Q: What does AM05 give for Co3 Pb2 Sn1 Th3 (Amm2) (remark: doubtful: it includes the strain energy of another functional's geometry)?
A: The alloy formation enthalpy from the P-62m parent compounds ThCoSn and ThCoPb is -3.514 meV atom⁻¹.

Task: estimate the BLYP result for barium monosilicide (BaSi) (Cmcm) (remark: doubtful).
Answer: ⟨vF⟩ 3.149 10⁵ m/s

Q: What does PET-OMAD-S (machine-learned potential) give for Ta2 Ti1 W3(100) (P2/m) (5.6 Å thin film)?
A: The surface energy per unit area is 3.23 J m-2.

Task: estimate the LDA result for a sheet of Hf3S4Se2 (Cm) (1 layer) (remark: doubtful: it includes the strain energy of another functional's geometry).
Answer: formation energy per atom -1.52 eV per atom

Q: What does PBEsol+D3 give for a sheet of BiSb3S3Te3 (remark: doubtful)?
A: The E_vac − E_VBM is 5.04 eV.

Q: What does PW91 give for Li4Mg3Cd (R-3m)?
A: The D(E) averaged from about 0.4 eV below to about 0.4 eV above EF is 0.367 states/eV per atom.

Task: estimate the GGA-PBEsol result for ordered Ta0.25Nb0.75N(100) (Imm2) (7.3 Å thin film).
Answer: D(E) averaged from about 0.2 eV below to about 0.2 eV above EF 0.547 states/eV per atom

Q: What does HSE06 give for Cr1 N3 Ti2 (P-3m1)?
A: The maximum spin magnetic moment on a single atom is 2.713 μ_B.

Task: estimate the SevenNet-0 (machine-learned potential) result for Cr1 Mo1 Si2 (P21).
Answer: Voigt–Reuss–Hill shear modulus 30.26 GPa, Hill-averaged Young's modulus 85.88 GPa, Poisson's ratio (Voigt–Reuss–Hill average) 0.419, longitudinal sound velocity vl (polycrystalline) 5.877 km/s, transverse elastic wave velocity in the polycrystal 2.193 km/s and θD from elastic constants 311.4 K

Q: What does LDA give for the (100) surface of LiMnAs (P4/nmm) (5.7 Å film) (remark: not the ground state)?
A: The magnetization M is 0.81 μB per atom.

Q: What does GGA-PBEsol give for C1 In1 Ti2 (P63/mmc)?
A: The average volume per atom is 14.7 Å³/atom.

When GaS (3-layer polytype, R-3m) is measured, the band gap is 2.55 eV (film, room-temperature photoluminescence).
Q: What does HSE06@PBE give for a 2D slab of gallium monosulfide (GaS) (R-3m) (thickness of 2 layers)?
A: The computed bandgap energy is 2.84 eV.

Q: What does GGA-PBE give for Ga2 N1 P1 (R3m)?
A: The lattice parameter along the a axis is 3.561 angstrom, the unit cell dimension c is 17.66 angstrom, the density is 4.736 g/cm³, the avg. NN distance rNN is 2.089 angstrom and the minimum interatomic distance is 1.974 angstrom.

Q: What does MACE-MPA-0 (machine-learned potential) give for ordered LiTa0.5Nb0.5O3 (R-3)?
A: The Voigt–Reuss–Hill shear modulus is 95.42 GPa, the Hill-averaged Young's modulus is 233.7 GPa, the max. Γ phonon freq. (computed cell) is 883.0 cm-1, the Poisson's ratio (Voigt–Reuss–Hill average) is 0.224, the longitudinal sound velocity vl (polycrystalline) is 6.816 km/s and the transverse elastic wave velocity in the polycrystal is 4.063 km/s.

Q: What does GGA-PBEsol give for Nb substituting for Zr in CdZrO3 (R3c) (1 in 6) (remark: doubtful)?
A: The net spin magnetic moment per cell is 0.304 μ_B and the maximum spin magnetic moment on a single atom is 0.161 μ_B.

Q: What does r²SCAN give for InGaSSe (P63mc) (remark: doubtful: it includes the strain energy of another functional's geometry)?
A: The formation energy per atom is -0.69 eV per atom.

Q: What does r²SCAN give for a neutral phosphorus-site vacancy in ordered AlP0.25As0.75 (Pmm2) (periodic cell with 32 atoms)?
A: The net spin magnetic moment per cell is 0.999 μ_B and the maximum spin magnetic moment on a single atom is 0.095 μ_B.

Q: What does GGA-PBEsol give for a neutral Al-on-Sb antisite in InAlSb2 (I-42d) (32-atom cell)?
A: The mean radial displacement of the defect's first coordination shell (positive outward) is -0.085 angstrom and the maximum change in position of a host atom is 0.170 angstrom.

Q: What does r²SCAN give for As substituting for Si (5-fold site) in SrAuSi3 (I4mm) (1 in 15)?
A: The substitution energy is -0.12 eV.

Task: estimate the GGA-PBEsol result for Co3 Fe3 Ni1 Pd2(10-10) (P31m) (7.7 Å thin film).
Answer: avg. NN distance rNN 2.398 angstrom, vertical distance between the film's topmost and bottommost nuclei 6.642 angstrom and minimum interatomic distance 2.288 angstrom

Q: What does PET-OMat-S (machine-learned potential) give for As1 P3 Tl1 Y3 Zn1 (R3m)?
A: The Voigt–Reuss–Hill shear modulus is 10.68 GPa, the Hill-averaged Young's modulus is 29.42 GPa, the max. Γ phonon freq. (computed cell) is 292.2 cm-1 and the alloy formation enthalpy from the P-43m parent compounds Y3TlZnP4 and Y3TlZnAs4 is -1.253 meV atom⁻¹.

Task: estimate the GGA-PBEsol result for the (100) surface of LiSbTe2 (P-421m) (3.7 Å film).
Answer: avg. NN distance rNN 2.773 angstrom, vertical distance between the film's topmost and bottommost nuclei 1.573 angstrom and minimum interatomic distance 2.770 angstrom

Q: What does r²SCAN give for Hf1 Ni1 Si2(100) (Pmn21) (7.7 Å thin film) (remark: doubtful: it includes the strain energy of another functional's geometry)?
A: The surface energy per unit area is 1.43 J m-2.

Q: What does GGA-PBE give for Ag1 As2 Co1 Sr1(100) (P4/nmm) (8.7 Å thin film)?
A: The surface energy per unit area is 0.81 J m-2.

Q: What does GGA-PBEsol give for 2H-gold (remark: doubtful)?
A: The D(E) averaged from about 0.4 eV below to about 0.4 eV above EF is 0.325 states/eV per atom.

Q: What does PBE0@PBE give for ordered Mg0.6Zn0.4O(001) (Immm) (15.1 Å thin film)?
A: The E_vac − E_VBM is 7.56 eV.

Task: estimate the rVV10 result for a 2D slab of Mo1 Pt1 S3 Se1 (Pm) (thickness of 2 layers).
Answer: energy of cleavage 0.44 J m-2

Task: estimate the r2SCAN+rVV10 result for a 2D slab of hafnium pentatelluride (HfTe5) (Cmcm) (thickness of 2 layers).
Answer: vacuum work function 4.44 eV

Task: estimate the GGA-PBE result for the (100) surface of RuPdNiSi6 (I4mm) (7.8 Å film).
Answer: surface energy per unit area 1.06 J m-2

Task: estimate the SevenNet-0 (machine-learned potential) result for Al1 As3 Ga1 In1 (P3m1).
Answer: stiffness matrix element C44 18.66 GPa

When undoped ZrO2 (tetragonal, P42/nmc) is measured, the band gap is 5.8 eV.
Q: What does PBE0@PBE give for a neutral zirconium interstitial in zirconium(IV) oxide (ZrO2) (P42/nmc) (periodic cell with 24 atoms)?
A: The computed widest gap in the density of states around EF is 3.122 eV and the computed energy gap between occupied and unoccupied states is 2.447 eV.

Q: What does PET-OMat-S (machine-learned potential) give for a neutral tantalum-site vacancy (site 2 of 2) in Ag1 Li1 O6 Ta2 (R3) (relative to the pure elements, supercell of 40 atoms)?
A: The formation energy E_f is 12.95 eV.